Comparing methods with experiment: net moment

CrNiP (Pnma): calculated: DFT (PBE) 0 μB/atom; DFT (r2SCAN) 1.003 μB/atom | experiment: 0.272 μB (saturation moment per atom, polycrystal, 4.2 K, SQUID magnetometry)
Gd2Ni17 (P63/mmc): calculated: DFT (r2SCAN) 0.269 μB/atom | experiment: 0.463 μB (saturation moment per atom, corrected for about 2% nickel impurity); 0.493 μB (saturation moment per atom, possible nickel contamination, not corrected)
zircon-type GdCrO4: calculated: PBEsol+SOC 1.326 μB/atom; DFT (PBE) 1 μB/atom; hybrid DFT (HSE06) 1.333 μB/atom; DFT (r2SCAN) 1.333 μB/atom; DFT (PBEsol) 1.333 μB/atom | experiment: 1.312 μB (saturation moment per atom, powder, 4 K, SQUID magnetometry at 9 T)
C15 EuPt2: calculated: WC 2.27 μB/atom; mBEEF 2.356 μB/atom; DFT (PBEsol) 2.273 μB/atom; DFT (PBE) 2.3 μB/atom; DFT (r2SCAN) 2.343 μB/atom | experiment: 2.33 μB/atom (by magnetisation measurements, on a single crystal)
tetragonal spinel CuCr2O4: calculated: r2SCANh 0 μB/atom; hybrid DFT (HSE06) 0 μB/atom; HSE06+D3 0 μB/atom; r2SCAN+rVV10 0 μB/atom; DFT (r2SCAN) 0 μB/atom | experiment: 0.104 μB/atom (at 2 K, by SQUID magnetometry, on a powder)
FeCr2S4 (Fd-3m): calculated: DFT (r2SCAN) 0.286 μB/atom; DFT (PBEsol) 0.29 μB/atom; hybrid DFT (HSE06) 0.286 μB/atom; DFT (LDA) 0.289 μB/atom | experiment: 0.227 μB (saturation moment per atom, spinel); 0.2686 μB (saturation moment per atom, normal spinel, single crystal, 4.2 K, SQUID magnetometry); 0.214 μB (saturation moment per atom, spinel)
MnPdGe (P-62m): calculated: DFT (r2SCAN) 1.177 μB/atom; DFT (LDA) 1.061 μB/atom; AM05 1.113 μB/atom; DFT (PBEsol) 1.117 μB/atom; DFT (PBE) 1.098 μB/atom | experiment: 1.17 μB/atom (at 6 K)
Y2Mn2O7 (Fd-3m): calculated: r2SCAN+U+rVV10 0.545 μB/atom; hybrid DFT (HSE06) 0.545 μB/atom; DFT (LDA) 0.545 μB/atom; PBE+U 0.545 μB/atom; DFT (PBEsol) 0.545 μB/atom | experiment: 0.4818 μB (saturation moment per atom, powder, 5 K, magnetization versus field)
EuIrGe3 (I4mm): calculated: DFT (PBEsol) 1.342 μB/atom; PBE0 1.388 μB/atom; r2SCAN0 1.414 μB/atom; hybrid DFT (HSE06) 1.39 μB/atom; DFT (r2SCAN) 0 μB/atom | experiment: 1.4 μB (saturation moment per atom, single crystal, in a saturating field, high-field magnetization)
Ce2Ni7-type La2Ni7: calculated: DFT (r2SCAN) 0.149 μB/atom | experiment: 0.08556 μB (saturation moment per atom, in a saturating field, 4.2 K, magnetisation extrapolated from high field); 0.06778 μB (saturation moment per atom, polycrystal, in a saturating field, 5 K, magnetisation to 9 T)
Mn3As2 (C2/m): calculated: DFT (PBEsol) 1.128 μB/atom; DFT (LDA) 1.044 μB/atom; DFT (r2SCAN) 1.657 μB/atom; DFT (PBE) 1.158 μB/atom | experiment: 0.198 μB/atom (in a field of 10 kOe, at a low temperature, by magnetometry, on a powder); 0.1938 μB (saturation moment per atom, magnetometry)
Fe3RhN (Pm-3m): calculated: DFT (PBEsol) 1.592 μB/atom; HSE03 2 μB/atom; DFT (LDA) 1.239 μB/atom; DFT (PBE) 1.431 μB/atom; DFT (r2SCAN) 1.918 μB/atom | experiment: 1.66 μB (saturation moment per atom, powder, saturation magnetisation)
Y2Fe14B (P42/mnm): calculated: PBE0 2.118 μB/atom; DFT (r2SCAN) 1.946 μB/atom; r2SCANh 2.073 μB/atom; DFT (PBEsol) 1.501 μB/atom; DFT (PBE) 1.801 μB/atom | experiment: 1.85 μB (saturation moment per atom, tetragonal, 4.2 K)
CoFe2Si (Fm-3m): calculated: DFT (r2SCAN) 1.627 μB/atom; DFT (LDA) 0.983 μB/atom; BEEF-vdW 1.215 μB/atom; DFT (PBEsol) 1.063 μB/atom; hybrid DFT (HSE06) 1.753 μB/atom | experiment: 1.3 μB (saturation moment per atom, polycrystal, 1.8 K, SQUID saturation magnetization)
SmN (Fm-3m): calculated: DFT (r2SCAN) 2.5 μB/atom; DFT (LDA) 2.5 μB/atom; DFT (PBEsol) 2.5 μB/atom; optB86b-vdW+U 2.5 μB/atom; hybrid DFT (HSE06) 2.5 μB/atom | experiment: 0.0175 μB/atom (roughly, with spin and orbital parts nearly cancelling)
EuCuBi (P63/mmc): calculated: r2SCAN+rVV10 2.337 μB/atom; PBEsol+SOC 2.319 μB/atom; hybrid DFT (HSE06) 2.336 μB/atom; DFT (r2SCAN) 2.335 μB/atom; DFT (PBEsol) 2.33 μB/atom | experiment: 2.383 μB (saturation moment per atom, hexagonal ZrBeSi-type, single crystal, in a saturating field, in the basal plane, 2 K, isothermal magnetisation up to 16 T)